Compound & Space group & System & Theory & Remark & Result & observed \\
\hline
monoclinic Li2ZnSiSe2S2 & C2, #5 & - & rev-vdW-DF2 & - & hole mass (harmonic mean over directions) 0.916 m_e & - \\
hexagonal Ti2S & P63/mmc, #194 & - & r2SCAN+SOC & - & volume 16.1 Å³ per atom & Ti2S (Pnnm): volume = 14.72 Å³/atom (diffraction) \\
orthorhombic CdLaY & Cmcm, #63 & - & DFT-PBEsol & - & formation energy -0.22 eV per atom & - \\
orthorhombic AlBAsSb & Pmm2, #25 & uniaxial strain ∥ [001]: +4.5% & DFT-HSE06 & - & density of states within about 0.2 eV of the Fermi level 0.029 states/eV per atom & - \\
monoclinic TiSn2Se6 & C2/m, #12 & at the lattice parameters of ZrSn2Se6 & rVV10 & without LO-TO splitting & highest zone-center phonon 234 cm⁻¹ & - \\
rhombohedral Mg7Se3Te4 & R3m, #160 & - & PET-MAD-S 1.6 (machine-learned potential) & - & elastic constant C44 12.56 GPa; Poisson's ratio (Hill average) 0.334; longitudinal speed of sound in a polycrystal 4.085 km/s; transverse speed of sound in a polycrystal 2.038 km/s; elastic Debye temperature 218.2 K & - \\
orthorhombic BaZnTe2O7 & Ama2, #40 & biaxially strained by -2% in the (001) plane & MACE-MPA-0 (machine-learned potential) & - & volume 14.5 Å³ per atom & unstrained BaZnTe2O7 (Ama2): volume = 14.12 Å³/atom (296 K, diffraction) \\
In2GaAlO6 & P-6m2 & +2.4% biaxial strain in the (0001) plane & DFT-PBEsol & - & volume 11.5 Å³ per atom & - \\
tetragonal ordered AgCl0.75Br0.25 & I-42m, #121 & uniaxial strain ∥ [001]: -0.75% & MACE-MPA-0 (machine-learned potential) & - & energy relative to the unstrained cell 0.015 meV/atom; uniaxial stress, positive in tension -0.022 GPa & - \\
rhombohedral Pb3Zn2Se5 & R3m, #160 & - & r2SCAN+rVV10+SOC & - & calculated band gap 0.85 eV & - \\
hexagonal Hf2ZnN & P63/mmc, #194 & - & CHGNet 0.3.0 (machine-learned potential) & - & lowest optical phonon at the zone centre (negative if imaginary) 27.66 cm⁻¹ & - \\
trigonal CrTi2SiC4 & P3m1, #156 & - & DFT-HSE06 & - & magnetic moment 0.25 μB per atom & - \\
hexagonal NaSnP & P63mc, #186 & - & HSE06+D3(BJ) & - & calculated smallest direct gap 1.847 eV & - \\
GaAlAs2 & P3m1 & +1.5% biaxial strain in the (0001) plane, other dimensions held & DFT (LDA) & - & energy relative to the unstrained cell 5.228 meV/atom; mean in-plane stress, positive in tension 2.626 GPa & - \\
Ag10PtAu & Fmmm & -1.5% biaxial strain in the (100) plane & MACE-MPA-0 (machine-learned potential) & - & energy relative to the unstrained cell 3.904 meV/atom; mean in-plane stress, positive in tension -2.365 GPa & - \\
tetragonal Sc3Zn2Cd & P4/mmm, #123 & at the lattice parameters of Sc3Zn2In & DFT-PBEsol & - & resistivity from phonons at 300 K (in the basal plane) 34.94 μΩ cm; resistivity from phonons at 300 K (along c) 34.22 μΩ cm; electron-phonon coupling constant λ 0.311; electrons' mean free path at 300 K 3.986 nm & - \\
rhombohedral ZnSiN2 & R3m, #160 & - & mTASK & - & hole mass (harmonic mean over directions) 0.700 m_e & - \\
hexagonal Fe3PbSn2 & P6/mmm, #191 & - & DFT-r2SCAN & not the ground state; doubtful; without LO-TO splitting & highest zone-center phonon 245 cm⁻¹ & - \\
In5Al3P8 & R3m & - & DFT-PBEsol & - & lowest optical phonon at the zone centre (negative if imaginary) 30.85 cm⁻¹ & - \\
monoclinic ordered In2Se2.5S0.5 & Cm, #8 & - & DFT (LDA) & - & volume 24.0 Å³ per atom & - \\
hexagonal ZnTe & P63mc, #186 & 2 GPa & RS-DDH & - & calculated band gap 2.29 eV & ZnTe (cubic, F-43m) at ambient pressure: band gap = 2.2 eV (298 K) \\
trigonal RbNaPtC2 & P3m1, #156 & - & DFT-r2SCAN & - & calculated band gap 0.74 eV & - \\
hexagonal Ca2LaSi6 & P6/mmm, #191 & - & DFT-PBEsol & - & lowest optical phonon at the zone centre (negative if imaginary) 77.87 cm⁻¹ & - \\
monoclinic Sn5GeSi3C & Cm, #8 & - & DFT (LDA) & - & volume 24.4 Å³ per atom & - \\